Computed values

- LuAlO3 [P63/mmc]: HSE06@PBE calculated direct band gap 5.823 eV
- Mg3P2 [Pn-3m], on the lattice of Mg3As2: HSE06@PBE calculated direct band gap 1.796 eV; vs observed: unstrained Mg3P2 (Ia-3): band gap = 1.6 eV (approximate value)
- MgCdSn2O6 [R3], at 10 GPa: HSE06@PBE calculated direct band gap 3.753 eV
- ordered Cd0.5Zn0.5O [P3m1, trigonal], (0001) in-plane biaxial strain of +0.75%: HSE06 calculated direct band gap 1.466 eV
- ordered Ga0.6Al0.4P [R3m, rhombohedral]: HSE06 calculated direct band gap 2.764 eV
- 18R-ZnS [R3m, rhombohedral], (0001) in-plane biaxial strain of +1.5%: PBE calculated direct band gap 1.895 eV; vs observed: unstrained ZnS (sphalerite, F-43m): band gap = 3.6 eV
- HfPbO3 [P4mm, tetragonal]: HSEsol calculated direct band gap 3.622 eV; vs observed: HfPbO3 (perovskite, Pbam): band gap = 3.4 eV (optical measurement)
- Zn3CdSe2Te2 [Pm, monoclinic]: PBEsol calculated direct band gap 0.585 eV
- ordered W0.5Mo0.5Te2 [P-3m1, trigonal], (0001) in-plane biaxial strain of +1.6%: HSE06@PBE calculated direct band gap 1.313 eV
- m-HfO2: GW (G₀W₀@PBE) calculated direct band gap 5.803 eV; vs observed: smallest direct gap = 5.61 eV (monoclinic, powder, 300 K, diffuse reflectance)
- Zn3CaO4 [Amm2, orthorhombic], (010) in-plane biaxial strain of +2%: HSE06@PBE calculated direct band gap 2.710 eV
- ZnTe: GW (G₀W₀@PBE) calculated direct band gap 2.046 eV; vs observed: band gap = 2.26 eV
- NbTa3Se16I2 [F222, orthorhombic]: PBE0@PBE (remark: doubtful: the step to a band edge, which was taken from another method's bands, may not hold here) calculated direct band gap 0.897 eV
- beta-BeO, (001) in-plane biaxial strain of -2%: HSE06@PBE calculated direct band gap 9.316 eV; vs observed: unstrained BeO (P63mc): band gap = 10.59 eV (ground-state structure, not zinc-blende)
- La2Si2O7 [P2_1/m, monoclinic], (001) in-plane biaxial strain of +0.5%: HSE06 calculated direct band gap 6.680 eV
- rutile SnO2 [P42/mnm]: GW (G₀W₀@LDA) calculated direct band gap 2.175 eV; vs observed: band gap = 3.6 eV (tetragonal)
- Al4PAs2Sb [Amm2, orthorhombic]: LAK calculated direct band gap 1.347 eV
- TiZr2GeO8 [Cm, monoclinic]: PBE0 calculated direct band gap 5.916 eV
- PtSnS4 [P-3m1, trigonal], (0001) in-plane biaxial strain of +2%: GW (G₀W₀@PBE) calculated direct band gap 1.779 eV
- ordered RuGe0.25Si0.75 [R3, rhombohedral], under uniaxial strain of -1.5% in the [0001] direction: PBEsol calculated direct band gap 0.276 eV
- ordered In0.5Ga0.5As [Aem2, orthorhombic], under uniaxial strain of -0.5% in the [001] direction: r2SCAN calculated direct band gap 0.413 eV; vs observed: In0.5Ga0.5As (alloy, F-43m): band gap = 0.72 eV (polycrystal, 300 K, direct, n = 5e16 to 2.5e18 cm-3, photoconductivity)
- PtHfSe2Te2, two-dimensional (2D) nanosheet: HSE06 calculated direct band gap 1.200 eV
- KSrZrBiO6 [F-43m]: HSE06@PBE calculated direct band gap 2.932 eV
- ZnO [F-43m, cubic], (111) in-plane biaxial strain of +1%: LDA calculated direct band gap 0.530 eV; vs observed: unstrained ZnO (zinc blende, F-43m): band gap = 3.27 eV
- Nb2O5 [Cmmm, orthorhombic]: revTPSS calculated direct band gap 2.061 eV; vs observed: Nb2O5 (orthorhombic, Pbam): band gap = 3.5 eV
- Ta2O5 [Pmm2, orthorhombic]: HSE06@PBE calculated direct band gap 4.467 eV; vs observed: Ta2O5 (Amm2): band gap = 4.0 eV (powder, diffuse reflectance)
- Zr3GeO8 [Cm, monoclinic]: HSEsol calculated direct band gap 5.616 eV
- Rb2Te [P6_3/mmc, hexagonal], under an applied pressure of 6 GPa: SCAN calculated direct band gap 2.797 eV
- Al6PAs5 [P3m1, trigonal]: GW (G₀W₀@PBE) calculated direct band gap 2.848 eV
- ordered In0.5Ga1.5O3 [R3, rhombohedral]: optB88-vdW calculated direct band gap 1.886 eV; vs observed: In0.5Ga1.5O3 (alloy, monoclinic beta-Ga2O3 type (dominant), C2/m): band gap = 4.55 eV (film)
- alpha-Cs3Sb2Cl9 [P321, trigonal]: BLYP calculated direct band gap 2.542 eV; vs observed: Cs3Sb2Cl9 (orthorhombic beta phase, Pnma): optical gap = 2.86 eV (UV-vis absorption)
- Sc2GeTiO7 [Cm]: PBE calculated direct band gap 4.060 eV